Relaxed structures from a DFT study of Cl on S's site in PbS (Fm-3m)

They can include metastable forms and reference structures, such as a clean host or a free molecule. Learned potentials proposed many of the starting structures, and made any amorphous part.

A periodic cell (ClPb27S26, charge +1), relaxed in r2SCAN+rVV10 with forces of up to 0.12 eV/Å left:
54
Lattice="8.9129 0 -8.9129 0 8.9129 -8.9129 8.9129 8.9129 0" pbc="T T T"
Pb 5.963 8.902 -14.858
S 8.925 8.915 -14.862
Cl 11.879 11.879 -14.858
Pb 17.799 14.871 -14.86
S 14.857 14.864 -14.843
Pb 8.905 2.971 -11.869
S 8.923 5.948 -11.889
Pb 5.954 5.952 -11.875
Pb 11.884 5.956 -11.867
Pb 2.973 8.901 -11.867
S 5.95 8.919 -11.881
Pb 8.911 8.905 -11.878
S 11.9 8.916 -11.889
Pb 5.964 11.885 -11.869
S 8.923 11.892 -11.896
S 14.869 11.886 -11.875
S 11.899 14.86 -11.887
Pb 11.878 11.881 -11.748
Pb 5.956 2.972 -8.918
S 8.914 2.97 -8.91
S 5.939 5.939 -8.91
S 11.881 5.941 -8.904
Pb 8.896 5.953 -8.933
Pb 14.86 5.951 -8.914
S 2.968 8.91 -8.902
Pb 5.952 8.902 -8.919
S 8.915 8.914 -8.911
Pb 11.879 8.898 -8.943
S 14.849 8.918 -8.909
S 5.937 11.885 -8.914
Pb 8.887 11.881 -8.948
S 11.882 11.883 -8.916
S 8.917 14.849 -8.912
Pb 11.883 14.867 -8.939
Pb 8.888 8.893 -5.952
Pb 2.984 2.97 -5.941
S 5.954 2.973 -5.934
Pb 8.768 2.969 -5.944
Pb 5.962 5.948 -5.947
S 8.932 5.939 -5.948
S 2.973 5.954 -5.943
Pb 11.886 6.069 -5.943
Pb 2.97 8.78 -5.943
S 5.94 8.915 -5.931
S 11.886 8.894 -5.944
Pb 6.079 11.886 -5.945
S 8.918 11.883 -5.949
S 2.985 2.976 -2.965
S 5.95 5.941 -2.965
Pb 8.911 5.946 -2.97
Pb 5.95 8.906 -2.961
S 8.921 8.922 -2.98
Pb 2.968 2.97 -0.143
Pb 8.899 8.905 -0.017

A periodic cell (ClPb64S63, charge +1), relaxed in r2SCAN+rVV10:
128
Lattice="-11.8838 0 11.8838 0 11.8838 11.8838 -11.8838 11.8838 0" pbc="T T T"
S -2.957 2.972 2.972
Pb -0.139 2.972 2.968
S -5.945 5.935 2.975
S -8.911 8.926 2.973
Pb -8.911 11.745 2.973
S -11.882 11.883 2.97
S -5.944 2.972 5.938
Pb -11.884 5.946 5.946
S -8.908 5.936 5.939
Pb -5.934 5.947 5.949
S -2.966 5.942 5.943
Pb -14.85 8.914 5.949
S -11.877 8.913 5.941
S -5.939 8.914 5.944
Pb -2.966 8.914 5.949
Pb -17.818 11.881 5.949
S -14.85 11.887 5.943
Pb -11.882 11.881 5.945
S -8.907 11.884 5.946
Pb -5.934 11.882 5.949
S -11.881 14.857 5.944
Pb -8.909 8.905 5.962
Pb -14.859 14.856 5.962
Pb -8.909 14.855 6.083
S -8.911 2.972 8.928
Pb -14.853 5.947 8.914
S -11.879 5.941 8.913
S -5.94 5.941 8.918
Pb -2.968 5.947 8.915
Pb -8.91 5.961 8.907
Pb -17.819 8.914 8.917
S -14.852 8.914 8.915
Pb -11.886 8.914 8.913
S -8.91 8.914 8.915
Pb -5.935 8.913 8.917
S -2.968 8.914 8.915
Pb -0.002 8.913 8.913
S -17.824 11.887 8.917
Pb -14.852 11.881 8.915
S -11.879 11.887 8.913
Pb -8.911 11.866 8.922
S -5.941 11.887 8.917
Pb -2.969 11.88 8.914
Pb -17.805 14.856 8.909
S -14.852 14.856 8.915
Pb -11.9 14.855 8.92
S -8.911 14.855 8.9
S -11.879 17.825 8.913
Pb -8.915 2.972 11.745
S -11.886 2.971 11.882
Pb -17.822 5.946 11.883
S -14.854 5.941 11.887
Pb -11.886 5.947 11.881
S -8.913 5.943 11.886
Pb -5.939 5.946 11.885
S -17.827 8.913 11.89
Pb -14.854 8.915 11.881
S -11.881 8.914 11.886
Pb -8.912 8.921 11.868
S -5.943 8.914 11.89
Pb -2.97 8.913 11.882
S -20.797 11.883 11.886
Pb -17.822 11.881 11.885
S -14.854 11.887 11.888
Pb -11.887 11.881 11.881
S -8.913 11.891 11.892
Pb -5.938 11.881 11.884
S -2.971 11.886 11.887
Pb -0.003 11.88 11.881
S -17.824 14.855 11.885
Pb -14.848 14.855 11.868
S -11.877 14.855 11.891
Pb -8.915 14.855 11.894
S -5.95 14.855 11.895
S -14.854 17.824 11.888
Pb -11.887 17.83 11.88
S -8.912 17.819 11.892
S -11.881 20.796 11.886
S -11.881 5.944 14.854
Pb -14.86 5.961 14.857
Pb -8.911 6.082 14.857
Pb -17.805 8.906 14.859
S -14.852 8.914 14.857
Pb -11.9 8.921 14.855
S -8.911 8.9 14.857
S -17.821 11.884 14.86
Pb -14.846 11.867 14.857
S -11.875 11.892 14.855
Pb -8.911 11.892 14.857
S -5.945 11.892 14.859
Cl -20.797 14.855 14.856
Pb -17.686 14.855 14.86
S -14.869 14.855 14.857
Pb -11.874 14.855 14.853
S -8.912 14.855 14.856
Pb -5.949 14.855 14.859
S -17.821 17.828 14.86
Pb -14.846 17.844 14.856
S -11.875 17.82 14.855
Pb -8.912 17.818 14.856
Pb -17.805 20.804 14.859
S -14.852 20.797 14.857
Pb -11.9 20.789 14.855
Pb -14.86 23.749 14.857
Pb -11.882 5.947 17.829
S -11.877 8.915 17.824
S -14.85 11.887 17.826
Pb -11.884 11.882 17.829
S -8.909 11.892 17.823
S -17.819 14.856 17.831
Pb -14.843 14.856 17.844
S -11.871 14.856 17.817
Pb -8.909 14.855 17.819
S -20.79 17.828 17.83
Pb -17.818 17.829 17.832
S -14.85 17.825 17.826
Pb -20.792 20.805 17.846
S -17.823 20.798 17.828
S -11.879 11.886 20.797
Pb -17.807 14.856 20.808
S -14.853 14.856 20.798
Pb -11.9 14.856 20.787
Pb -20.795 17.844 20.805
S -17.825 17.825 20.801
S -20.793 20.797 20.799
Pb -20.794 23.75 20.791
Pb -14.864 14.855 23.751
Pb -20.796 20.789 23.751

A periodic cell (ClPb27S26, charge +1), relaxed in HSE06:
54
Lattice="8.9129 0 -8.9129 0 8.9129 -8.9129 8.9129 8.9129 0" pbc="T T T"
S 8.919 8.914 -14.859
Cl 11.887 11.881 -14.855
Pb 17.801 14.88 -14.862
Pb 14.878 17.799 -14.856
S 14.862 14.857 -14.847
Pb 8.892 2.97 -11.862
S 8.925 5.945 -11.889
Pb 5.952 5.952 -11.877
Pb 11.885 5.968 -11.864
S 5.952 8.92 -11.879
Pb 8.907 8.901 -11.882
S 11.895 8.918 -11.883
Pb 5.973 11.884 -11.856
S 8.925 11.889 -11.891
S 14.866 11.886 -11.878
S 11.896 14.857 -11.882
Pb 11.885 17.8 -11.865
Pb 11.882 11.882 -11.731
Pb 5.966 2.971 -8.935
S 8.912 2.969 -8.917
S 5.94 5.94 -8.905
Pb 8.901 5.949 -8.929
S 11.884 5.94 -8.91
S 2.969 8.913 -8.91
Pb 5.948 8.901 -8.922
S 8.914 8.915 -8.915
Pb 11.881 8.886 -8.942
S 14.85 8.918 -8.906
S 5.938 11.885 -8.907
Pb 8.881 11.883 -8.949
S 11.883 11.882 -8.911
S 8.916 14.848 -8.913
Pb 11.881 14.879 -8.941
S 5.944 2.975 -5.934
Pb 8.758 2.97 -5.948
S 2.979 5.944 -5.941
S 8.921 5.941 -5.945
Pb 5.965 5.967 -5.944
Pb 11.882 6.094 -5.945
Pb 2.97 8.758 -5.946
S 5.946 8.918 -5.936
Pb 8.888 8.885 -5.949
S 11.888 8.907 -5.941
Pb 6.097 11.883 -5.943
S 8.919 11.883 -5.948
Pb 11.886 11.883 -5.945
S 2.987 2.975 -2.973
S 5.951 5.939 -2.966
Pb 8.908 5.951 -2.969
Pb 5.95 8.905 -2.965
S 8.925 8.923 -2.978
Pb 2.966 2.97 -0.157
Pb 5.947 5.953 -0.008
Pb 8.901 8.905 -0.015

A periodic cell (ClPb27S26, net moment 1 μB), relaxed in HSE06:
54
Lattice="8.9129 0 -8.9129 0 8.9129 -8.9129 8.9129 8.9129 0" pbc="T T T"
Pb 5.956 8.898 -14.854
S 8.912 8.905 -14.866
Pb 17.795 14.87 -14.868
Cl 11.892 11.883 -14.849
S 14.861 14.864 -14.837
Pb 5.95 5.956 -11.874
S 8.933 5.951 -11.886
Pb 11.882 5.958 -11.869
Pb 2.972 8.899 -11.87
S 5.952 8.922 -11.876
Pb 8.9 8.912 -11.893
S 11.895 8.913 -11.884
Pb 5.967 11.886 -11.86
S 8.933 11.89 -11.889
S 14.875 11.897 -11.868
Pb 17.811 11.883 -11.88
S 11.903 14.868 -11.88
Pb 11.899 11.887 -11.737
Pb 8.879 11.882 -8.954
S 8.899 2.961 -8.923
S 5.94 5.946 -8.893
Pb 8.892 5.942 -8.935
S 11.875 5.948 -8.906
S 2.96 8.901 -8.912
Pb 5.933 8.91 -8.927
S 8.905 8.9 -8.92
Pb 11.872 8.897 -8.943
S 14.847 8.913 -8.897
S 5.938 11.884 -8.894
S 11.881 11.882 -8.918
Pb 14.857 11.885 -8.93
S 8.91 14.85 -8.915
Pb 11.871 14.867 -8.944
Pb 8.764 2.965 -5.973
Pb 11.872 6.086 -5.952
Pb 2.953 8.768 -5.957
Pb 8.884 8.893 -5.955
Pb 11.872 11.881 -5.954
S 5.948 2.975 -5.93
S 8.921 5.948 -5.949
S 2.981 5.959 -5.935
Pb 5.957 5.958 -5.944
S 5.942 8.913 -5.934
S 11.888 8.893 -5.94
Pb 6.086 11.887 -5.924
S 8.905 11.883 -5.947
S 2.987 2.977 -2.967
Pb 8.9 5.94 -2.983
S 5.955 5.951 -2.961
Pb 5.947 8.908 -2.965
S 8.929 8.915 -2.98
Pb 2.939 2.967 -0.151
Pb 5.929 5.944 -0.014
Pb 8.892 8.906 -0.021

A periodic cell (ClPb27S26, charge +1), relaxed in DD-RSH-CAM:
54
Lattice="8.9129 0 -8.9129 0 8.9129 -8.9129 8.9129 8.9129 0" pbc="T T T"
S 8.92 8.914 -14.86
Cl 11.887 11.881 -14.855
Pb 17.802 14.879 -14.862
Pb 14.877 17.8 -14.856
S 14.861 14.856 -14.846
Pb 8.893 2.97 -11.864
S 8.926 5.945 -11.89
Pb 5.952 5.952 -11.877
Pb 11.886 5.967 -11.865
S 5.952 8.92 -11.879
Pb 8.907 8.901 -11.882
S 11.895 8.919 -11.884
Pb 5.973 11.885 -11.856
S 8.928 11.889 -11.893
S 14.866 11.886 -11.878
S 11.897 14.857 -11.883
Pb 11.886 17.801 -11.866
Pb 11.883 11.883 -11.736
Pb 5.964 2.971 -8.934
S 8.912 2.969 -8.917
S 5.939 5.939 -8.904
Pb 8.901 5.949 -8.928
S 11.883 5.939 -8.909
S 2.968 8.914 -8.909
Pb 5.947 8.902 -8.921
S 8.914 8.915 -8.915
Pb 11.88 8.887 -8.941
S 14.849 8.919 -8.905
S 5.936 11.885 -8.904
Pb 8.882 11.883 -8.948
S 11.882 11.882 -8.91
S 8.916 14.848 -8.913
Pb 11.88 14.878 -8.94
S 5.943 2.975 -5.933
Pb 8.764 2.97 -5.95
S 2.979 5.943 -5.94
S 8.922 5.94 -5.945
Pb 5.964 5.966 -5.943
Pb 11.882 6.088 -5.945
Pb 2.97 8.764 -5.947
S 5.945 8.919 -5.935
Pb 8.889 8.886 -5.95
S 11.888 8.907 -5.941
Pb 6.093 11.883 -5.941
S 8.919 11.883 -5.948
Pb 11.885 11.883 -5.945
S 2.988 2.975 -2.974
S 5.951 5.938 -2.966
Pb 8.909 5.951 -2.969
Pb 5.951 8.905 -2.965
S 8.926 8.923 -2.979
Pb 2.965 2.97 -0.152
Pb 5.947 5.952 -0.007
Pb 8.901 8.904 -0.015

A periodic cell (ClPb27S26, net moment 1 μB), relaxed in DD-RSH-CAM:
54
Lattice="8.9129 0 -8.9129 0 8.9129 -8.9129 8.9129 8.9129 0" pbc="T T T"
S 8.918 8.908 -14.867
Cl 11.887 11.88 -14.851
Pb 17.793 14.867 -14.871
Pb 14.863 17.811 -14.858
S 14.857 14.863 -14.839
Pb 5.949 5.949 -11.879
S 8.931 5.953 -11.89
Pb 11.883 5.964 -11.873
S 5.954 8.92 -11.875
Pb 8.909 8.91 -11.889
S 11.899 8.919 -11.889
Pb 5.969 11.888 -11.857
S 8.938 11.89 -11.897
S 14.87 11.894 -11.871
Pb 17.809 11.883 -11.878
S 11.902 14.864 -11.881
Pb 11.881 17.811 -11.875
Pb 11.899 11.887 -11.746
Pb 8.867 11.88 -8.957
S 8.911 2.961 -8.914
S 5.934 5.947 -8.898
Pb 8.893 5.948 -8.935
S 11.881 5.94 -8.904
S 2.959 8.908 -8.911
Pb 5.936 8.912 -8.918
S 8.906 8.905 -8.92
Pb 11.868 8.892 -8.946
S 14.842 8.911 -8.902
S 5.927 11.886 -8.893
S 11.877 11.88 -8.904
Pb 14.862 11.885 -8.928
S 8.91 14.847 -8.916
Pb 11.869 14.869 -8.942
Pb 8.768 2.963 -5.968
Pb 2.959 8.769 -5.956
Pb 8.878 8.892 -5.958
S 5.938 2.977 -5.927
S 2.978 5.944 -5.936
S 8.923 5.942 -5.944
Pb 5.952 5.961 -5.944
Pb 11.874 6.081 -5.948
S 5.938 8.917 -5.929
S 11.882 8.907 -5.943
Pb 6.083 11.888 -5.928
S 8.926 11.882 -5.947
Pb 11.877 11.883 -5.948
S 2.989 2.979 -2.975
Pb 8.906 5.943 -2.978
S 5.957 5.952 -2.957
Pb 5.949 8.91 -2.964
S 8.927 8.918 -2.981
Pb 2.947 2.967 -0.147
Pb 5.936 5.944 -0.007
Pb 8.888 8.902 -0.026
